Within r2SCAN+D3(BJ), Na₂K₂OI₂ [No. 139] (+2.4% (001) biaxial strain) is found to have a calculated VBM–CBM gap of 1.97 eV.

ordered Cd₀.₅Mg₀.₅Te [No. 115] was studied in PBE, where its V/N equals 35.3 A^3/atom.

Experiment gives W (Im-3m) a C44 of 151 GPa (bcc, single crystal, 298 K). wolfram was studied in PBE, where its C44 equals 138.6 GPa.

Within PBE, ordered CdSn₀.₅Ge₀.₅O₃ [No. 146] (remark: doubtful) is found to have an average ε∞ of 5.552 and an orientationally averaged refractive index in the long-wavelength limit of 2.356.

When AlSb (F-43m) is measured, the shear modulus is 31.9 GPa, the Young's modulus is 83 GPa (polycrystal, 298 K), the C11 is 89.4 GPa (ZnS type, single crystal, adiabatic), the C12 is 44.27 GPa (single crystal, 300 K) and the C44 is 41.5 GPa (300 K). aluminium antimonide was studied in PBEsol, where its isotropic shear modulus μ (Hill approximation) equals 29.04 GPa, its Hill-averaged Young's modulus equals 73.89 GPa, its C11 equals 80.91 GPa, its C12 equals 40.57 GPa and its C44 equals 37.09 GPa.

Within PET-OMat-S (machine-learned potential), Cr3Si-type PtTi₃ (+3% axial strain in the [111] direction) is found to have an energy relative to the unstrained structure of 6.369 meV/atom and a tension-positive uniaxial stress of 4.402 GPa.

Within SevenNet-0 (machine-learned potential), FeOsBi2I2 [P2/m] (remark: without LO-TO splitting) is found to have a maximum zone-center phonon frequency (no LO-TO splitting) of 159 cm-1.

Pb₂Pd₂Yb [No. 139] was studied in PET-OMat-S (machine-learned potential) (remark: doubtful: it relaxed to a cell whose proportions differ from the given one's by over 8%), where its E_form equals -0.20 eV/atom.

Within LDA, ordered Cd₀.₅Zn₀.₅S [No. 115] is found to have a reciprocal of the direction-averaged inverse hole effective mass of 0.302 m₀.

Within LDA, MoWN [No. 74] is found to have a density of states within about 0.2 eV of the Fermi energy of 0.505 states/eV per atom.

yttrium orthotantalate [No. 115] was studied in r2SCAN+D3(BJ) (remark: doubtful), where its electron effective mass m* equals 0.73 m₀.

ZnMn₂S₃ [No. 12] (ordered variant in C2/m) was studied in PBEsol (remark: not the ground state), where its density of states within about 0.4 eV of the Fermi energy equals 0.532 states/eV per atom, its spin polarisation in the vicinity of the Fermi level equals -25.98 %, its largest atomic spin magnetic moment equals 3.897 Bohr magnetons and its E − E(Immm ordering) equals 3.113 meV/atom.

Mg5In2 [C2/m] (+2% biaxial strain in the (100) plane) was studied in PBEsol, where its V/N equals 23.1 A^3/atom.

Within PBE, Al₂₄CuCr [No. 12] is found to have a total magnetic moment per atom of 0.00 μB/atom.

Within PBE+D3(BJ), PbZnSnS4 [R3m] (on the lattice of PbZnGeS4) is found to have a density of states within about 0.2 eV of the Fermi energy of 0.298 states/eV per atom.

When SnO (tetragonal, PbO (red) type, P4/nmm) is measured, the density is 6.25 g/cm³. Within rev-vdW-DF2, tin(II) oxide [No. 64] is found to have an a of 4.600 angstrom, a lattice parameter b of 5.156 angstrom, a lattice constant c of 12.13 angstrom, a crystallographic density Dx of 6.220 g/cm^3 and an average distance from each atom to its closest neighbor of 2.162 angstrom.

Within SevenNet-l3i5 (machine-learned potential), Ba2SnRuO6 [Fm-3m] (remark: without LO-TO splitting) is found to have a maximum zone-center phonon frequency (no LO-TO splitting) of 699 cm-1.

layered LiMoO2 [R-3m] was studied in r2SCAN+rVV10, where its calculated VBM–CBM gap equals 0.00 eV.

Within PBEsol, ordered Sn₀.₇₅Ge₀.₂₅O₂ [No. 25] is found to have a V/N of 11.5 A^3/atom.

Within r2SCAN, ordered Si₀.₇₅Sn₀.₂₅ [No. 115] is found to have a min. optical phonon freq. at Γ (imag. as negative) of 106.5 cm-1.

SnGe2Si3N8 [Pm] (+1% uniaxial strain along [001]) was studied in PBE, where its longest Ge bond length in the first coordination shell equals 1.882 angstrom and its strain averaged over the two transverse directions equals -0.274 %.

Cd3SeTe2 [I-4m2] (+1.6% biaxial strain in the (001) plane) was studied in r2SCAN, where its calculated VBM–CBM gap equals 1.03 eV.

Bi2InSbS6 [R3m] was studied in PBE+D3(BJ), where its E_form equals -0.49 eV/atom.

Ru₈Nb₄TaTi₃ [No. 99] (under an applied pressure of 8 GPa) was studied in r2SCAN, where its ΔV/V0 equals -3.074 %.